Na$_{3}$LiCl$_{3}$I (R3m, #160), +2% (0001) biaxial strain by GGA-PBEsol => unit-cell parameter a 4.100 Å, cell parameter along the c axis 38.99 Å, theoretical density 2.713 g/cc, ⟨d$_{NN}$⟩ 2.829 Å, shortest I–X distance (X in the first shell) 3.111 Å, longest I bond length in the first coordination shell 3.111 Å
VCoNiSi (I-4m2), at 16 GPa by GGA-PBE => unit-cell parameter a 4.114 Å, cell parameter along the c axis 5.107 Å, theoretical density 7.557 g/cc, ⟨d$_{NN}$⟩ 2.421 Å
Pt$_{2}$Ni$_{2}$SiGe$_{3}$ (Pm, #6) by r²SCAN => unit-cell parameter a 5.455 Å, lattice parameter b 3.559 Å, cell parameter along the c axis 5.999 Å, theoretical density 10.74 g/cc, ⟨d$_{NN}$⟩ 2.368 Å, interaxial angle β in the conventional cell 90.16 degrees
ScCrH$_{2}$ (scandium chromium hydride) (Pmmm, #47), uniaxial strain ε = +2% along [001] by GGA-PBEsol => unit-cell parameter a 2.963 Å, lattice parameter b 3.151 Å, cell parameter along the c axis 4.317 Å, theoretical density 4.078 g/cc, ⟨d$_{NN}$⟩ 1.816 Å, shortest H–X distance (X in the first shell) 1.759 Å
Pb$_{2}$SiGeN$_{4}$ (P3m1, #156), +2% (0001) biaxial strain by PBE+D3(BJ) => unit-cell parameter a 3.245 Å, cell parameter along the c axis 14.32 Å, theoretical density 7.261 g/cc, ⟨d$_{NN}$⟩ 1.946 Å, shortest Pb–X distance (X in the first shell) 2.271 Å, longest Pb bond length in the first coordination shell 2.275 Å
KLaRuO4 (I4mm), +1.5% biaxial strain in the (001) plane by GGA-PBEsol => unit-cell parameter a 3.912 Å, cell parameter along the c axis 12.39 Å, theoretical density 6.011 g/cc, ⟨d$_{NN}$⟩ 2.091 Å, shortest K–X distance (X in the first shell) 2.446 Å, longest K bond length in the first coordination shell 2.784 Å
Ga7AlP3As5 (Cm) by GGA-PBEsol => unit-cell parameter a 13.09 Å, lattice parameter b 3.946 Å, cell parameter along the c axis 13.67 Å, theoretical density 4.693 g/cc, ⟨d$_{NN}$⟩ 2.393 Å, interaxial angle β in the conventional cell 100.0 degrees
TiMoS$_{4}$ (titanium molybdenum sulfide) (P-6m2, #187), under an applied pressure of 4 GPa by PBE+D3(BJ) => unit-cell parameter a 3.180 Å, cell parameter along the c axis 11.38 Å, theoretical density 4.533 g/cc, ⟨d$_{NN}$⟩ 2.392 Å, shortest Ti–X distance (X in the first shell) 2.386 Å, longest Ti bond length in the first coordination shell 2.386 Å
GeSi$_{4}$C$_{4}$Sn (P3m1, #156), +1.6% (11-20) biaxial strain by GGA-PBE => unit-cell parameter a 3.340 Å, cell parameter along the c axis 14.42 Å, theoretical density 4.243 g/cc, ⟨d$_{NN}$⟩ 1.980 Å, shortest Ge–X distance (X in the first shell) 2.324 Å, longest Ge bond length in the first coordination shell 2.467 Å
Cs$_{2}$Pb$_{2}$Cl$_{3}$I$_{3}$ (Pmmm, #47) by GGA-PBE => unit-cell parameter a 5.699 Å, lattice parameter b 6.174 Å, cell parameter along the c axis 12.88 Å, theoretical density 4.278 g/cc, ⟨d$_{NN}$⟩ 3.213 Å
NaLi$_{2}$Sc$_{3}$N$_{3}$Cl$_{3}$ (Cm, #8), +2.4% (010) biaxial strain by GGA-PBEsol => unit-cell parameter a 5.895 Å, lattice parameter b 9.881 Å, cell parameter along the c axis 6.579 Å, theoretical density 2.906 g/cc, ⟨d$_{NN}$⟩ 2.290 Å, shortest Li–X distance (X in the first shell) 2.204 Å
Ni$_{5}$SiAs$_{3}$ (C2/c, #15) by GGA-PBE => unit-cell parameter a 12.73 Å, lattice parameter b 6.350 Å, cell parameter along the c axis 6.466 Å, interaxial angle β in the conventional cell 109.2 degrees
ZnCdGaAl$_{3}$O$_{8}$ (R3m, #160) by GGA-PBEsol => unit-cell parameter a 5.842 Å, cell parameter along the c axis 14.54 Å, theoretical density 5.292 g/cc, ⟨d$_{NN}$⟩ 1.944 Å, shortest Ga–X distance (X in the first shell) 1.981 Å, longest Ga bond length in the first coordination shell 2.016 Å
Ag3Cu3Al2 (R-3m) by GGA-PBE => unit-cell parameter a 4.349 Å, cell parameter along the c axis 22.03 Å, theoretical density 7.842 g/cc, ⟨d$_{NN}$⟩ 2.569 Å
NiZnSn$_{2}$ intermetallic (P-3m1, #164), under an applied pressure of 7.5 GPa by GGA-PBEsol => unit-cell parameter a 4.064 Å, cell parameter along the c axis 4.866 Å, theoretical density 8.623 g/cc, ⟨d$_{NN}$⟩ 2.501 Å, shortest Ni–X distance (X in the first shell) 2.433 Å, longest Ni bond length in the first coordination shell 2.568 Å
ZrCo3B2 (P6/mmm) by GGA-PBE => unit-cell parameter a 4.845 Å, cell parameter along the c axis 3.046 Å, theoretical density 7.770 g/cc, ⟨d$_{NN}$⟩ 2.189 Å; vs measured: a = 4.863, c = 3.043 Å (diffraction)
TaMo$_{2}$CN$_{2}$ (Cm, #8), -0.8% (100) biaxial strain by GGA-PBEsol => unit-cell parameter a 7.615 Å, lattice parameter b 2.875 Å, cell parameter along the c axis 5.693 Å, theoretical density 11.26 g/cc, ⟨d$_{NN}$⟩ 2.156 Å, shortest C–X distance (X in the first shell) 2.163 Å
Hf$_{3}$Co$_{4}$Ni$_{2}$Si$_{6}$ (hafnium cobalt nickel silicide) (F222, #22) by GGA-PBEsol => unit-cell parameter a 5.219 Å, lattice parameter b 9.590 Å, cell parameter along the c axis 15.63 Å, theoretical density 8.974 g/cc, ⟨d$_{NN}$⟩ 2.345 Å
Mg$_{4}$GdZn$_{8}$ intermetallic (C2/m, #12) by PBE+U => unit-cell parameter a 10.77 Å, lattice parameter b 9.309 Å, cell parameter along the c axis 5.458 Å, interaxial angle β in the conventional cell 120.2 degrees
AuNiIn intermetallic (P6$_{3}$/mmc, #194) by GGA-PBEsol => unit-cell parameter a 4.451 Å, cell parameter along the c axis 5.498 Å, theoretical density 13.04 g/cc, ⟨d$_{NN}$⟩ 2.629 Å
ScBiO$_{3}$ (scandium bismuth oxide) (P6$_{3}$/mmc, #194), under an applied pressure of 9 GPa by GGA-PBE => unit-cell parameter a 3.665 Å, cell parameter along the c axis 12.53 Å, theoretical density 6.880 g/cc, ⟨d$_{NN}$⟩ 2.208 Å, mean Bi-site bond distance (CN = 5) 2.194 Å
rhombohedral B$_{13}$C$_{2}$ by GGA-PBE => unit-cell parameter a 5.656 Å, cell parameter along the c axis 12.12 Å, theoretical density 2.441 g/cc, ⟨d$_{NN}$⟩ 1.639 Å; vs measured: a = 5.67, c = 12.19 Å (rhombohedral, hexagonal axes); B6.5C (alloy, R-3m): density 2.44 g/cm³ (X-ray)
Ir4PtRuSi6 (I-42m) by LDA (remark: doubtful) => unit-cell parameter a 5.356 Å, cell parameter along the c axis 12.90 Å
monoclinic zirconium oxide (P2$_{1}$/c, #14), -3% (001) biaxial strain by GGA-PBE => unit-cell parameter a 5.036 Å, lattice parameter b 5.087 Å, cell parameter along the c axis 5.517 Å, theoretical density 5.853 g/cc, ⟨d$_{NN}$⟩ 2.053 Å, shortest Zr–X distance (X in the first shell) 2.014 Å; vs measured: ZrO2 (P21/c): a = 5.147, b = 5.205, c = 5.319 Å (powder XRD, on the paper's own axes); unstrained ZrO2 (monoclinic, P21/c): density 5.65 g/cm³
HfNb$_{5}$CN$_{5}$ (P3m1, #156), under an applied pressure of 12 GPa by r²SCAN => unit-cell parameter a 3.107 Å, cell parameter along the c axis 15.19 Å, theoretical density 9.477 g/cc, ⟨d$_{NN}$⟩ 2.176 Å, shortest Hf–X distance (X in the first shell) 2.176 Å, longest Hf bond length in the first coordination shell 2.199 Å
Fe7Ru (P-6m2) by r²SCAN => unit-cell parameter a 4.957 Å, cell parameter along the c axis 3.901 Å, theoretical density 9.843 g/cc, ⟨d$_{NN}$⟩ 2.404 Å, shortest Fe–X distance (X in the first shell) 2.383 Å, longest Fe bond length in the first coordination shell 2.574 Å
Fe$_{4}$CoNi intermetallic (Amm2, #38) by GGA-PBE => unit-cell parameter a 4.010 Å, lattice parameter b 2.901 Å, cell parameter along the c axis 11.97 Å, theoretical density 8.131 g/cc, ⟨d$_{NN}$⟩ 2.455 Å, shortest Co–X distance (X in the first shell) 2.447 Å
Cu$_{2}$SnS$_{3}$ (dicopper tin trisulfide) (Cm, #8), uniaxial strain ε = +2% along [100] by r²SCAN => unit-cell parameter a 6.797 Å, lattice parameter b 11.42 Å, cell parameter along the c axis 6.652 Å, theoretical density 4.689 g/cc, ⟨d$_{NN}$⟩ 2.309 Å, shortest S–X distance (X in the first shell) 2.250 Å; vs measured: unstrained Cu2SnS3 (cubic, F-43m): density 4.69 g/cm³ (X-ray density from lattice parameters)
VCd$_{7}$Ge (vanadium cadmium germanide) (Cmmm, #65) by GGA-PBE => unit-cell parameter a 9.510 Å, lattice parameter b 16.43 Å, cell parameter along the c axis 5.016 Å
Ti4Si3Ge (P2/m), +1% biaxial strain in the (100) plane by r²SCAN => unit-cell parameter a 4.274 Å, lattice parameter b 3.678 Å, cell parameter along the c axis 7.650 Å, theoretical density 4.819 g/cc, ⟨d$_{NN}$⟩ 2.640 Å, shortest Si–X distance (X in the first shell) 2.617 Å
TiNiAl$_{2}$ intermetallic (Pmc2$_{1}$, #26) by GGA-PBEsol => unit-cell parameter a 4.315 Å, lattice parameter b 5.444 Å, cell parameter along the c axis 4.791 Å, theoretical density 4.737 g/cc, ⟨d$_{NN}$⟩ 2.621 Å, shortest Al–X distance (X in the first shell) 2.587 Å
Eu$_{6}$Ir$_{6}$P$_{17}$ (europium iridium phosphide) (I-43m, #217) by PBE+U => unit-cell parameter a 10.55 Å